BaSnGe2 (Cmcm), (001) surface, 7.8 Å film | revPBE+D3(BJ) (remark: doubtful) | vacuum work function: 3.82 eV
HfZrCN (R3m), (11-20) surface, 8.1 Å film | DFT-PBEsol | vacuum work function: 3.20 eV
GaBi (P4/nmm), (001) surface plane, 9.4 Å thick film | SCAN | vacuum work function: 4.63 eV
B2 MgRh, (110) surface plane, 6.5 Å thick film | DFT-PBEsol | vacuum work function: 4.42 eV
Sc4CdPb (P-6m2), (11-20) surface, 10.0 Å film | DFT-PBE | vacuum work function: 3.09 eV
ordered Hf0.5Zr0.5 (P-6m2), (11-20) surface plane, 7.9 Å thick film | DFT-r2SCAN | vacuum work function: 3.11 eV
NbSiC2 (R3m), (11-20) surface plane, 4.8 Å thick film | DFT-PBEsol | vacuum work function: 4.33 eV
anti-CdCl2-type Y2C, (11-20) surface plane, 10.7 Å thick film | r2SCAN+rVV10 | vacuum work function: 2.86 eV; vs experiment: Y2C (R-3m): work function = 2.9 eV (polycrystal, photoelectron spectroscopy)
TaAl12, (001) film, about 8 Å thick | PW91 | vacuum work function: 4.20 eV
FeIrAl2 (Fm-3m), (110) surface plane, 8.3 Å thick film | DFT-PBEsol | vacuum work function: 4.88 eV
δ2-MoN, (10-10) surface plane, 7.5 Å thick film | DFT-PBE | vacuum work function: 4.03 eV; vs experiment: MoN (phase not stated): work function = 5.33 eV (capacitor top electrode material)
LuGa3 (Pm-3m), (111) surface plane, 7.2 Å thick film | DFT-PBEsol | vacuum work function: 4.16 eV
hcp Cu, (0001) surface plane, 4.1 Å thick film | WC (remark: doubtful) | vacuum work function: 4.93 eV; vs experiment: Cu (Fm-3m): work function = 4.7 eV (photoelectric)
ordered PdGe0.5Si0.5 (Pmc21), (010) surface plane, 12.6 Å thick film | DFT (LDA) | vacuum work function: 4.56 eV
Cu2NiSn (Cmcm), (001) surface plane, 6.5 Å thick film | DFT-PBE | vacuum work function: 4.54 eV
RhSi (P21/c), (010) surface plane, 6.9 Å thick film | DFT-PBE | vacuum work function: 4.62 eV
NiCu2, film, in (010) orientation,, ca. 11 Å thick, outermost copper exchanged for aluminum | WC | vacuum work function: 4.51 eV
TiIrO4 (Cmmm), (100) surface, 6.4 Å film | DFT-PBEsol | vacuum work function: 5.70 eV
Ni, film, in (0001) orientation,, ca. 12 Å thick, outermost nickel exchanged for gold | DFT-r2SCAN | vacuum work function: 4.97 eV
LiC6 (P6/mmm), (10-10) surface plane, 7.5 Å thick film | optB88-vdW | vacuum work function: 5.88 eV
moncheite (PtTe2), (10-10) surface plane, 7.0 Å thick film | AM05 | vacuum work function: 4.76 eV; vs experiment: PtTe2 (1T, P-3m1): work function = 4.65 eV (single crystal, (001) face, ultraviolet photoelectron spectroscopy)
β-tin Si, (001) surface plane, 4.0 Å thick film | DFT-PBEsol | vacuum work function: 4.23 eV; vs experiment: Si (Fd-3m): work function = 4.85 eV (single crystal, (001) face, 2x1 reconstructed clean surface)
graphite (C) (P63/mmc), 2D form, number of layers: 3 | SCAN | vacuum work function: 4.35 eV; vs experiment: C (P63/mmc): work function = 4.8 eV (film, 7 layers, Kelvin probe force microscopy in ultra-high vacuum)
Hf2CN (P-3m1), (10-10) surface plane, 5.5 Å thick film | DFT-r2SCAN | vacuum work function: 3.55 eV
TiVN2 (P4/mmm), (110) surface plane, 6.2 Å thick film | DFT (LDA) | vacuum work function: 3.79 eV
Li2Ga (Cmcm), (010) surface plane, 18.7 Å thick film | DFT (LDA) | vacuum work function: 3.69 eV
HfSnSe2Te2 (Pm), 2D form, 1-layer-thick film | rev-vdW-DF2 (remark: doubtful) | vacuum work function: 5.57 eV
Fe2Ni3 (Immm), (001) surface, 6.3 Å film | DFT-PBE | vacuum work function: 4.48 eV
TiCu (P-6m2), (11-20) surface plane, 5.4 Å thick film | DFT-PBEsol | vacuum work function: 3.37 eV
C54 TiSi2, (100) surface plane, 6.0 Å thick film | DFT-PBEsol | vacuum work function: 4.02 eV; vs experiment: TiSi2 (Fddd): work function = 4 eV
BaSi (Cmcm), (001) surface plane, 10.4 Å thick film | DFT-PBE | vacuum work function: 2.49 eV
Sb2S3, iodine-on-sulfur substitution (IS) (6-fold site) in a sheet, 8.33% I-doped, at an in-plane biaxial strain of -0.5% | DFT-PBEsol | vacuum work function: 4.62 eV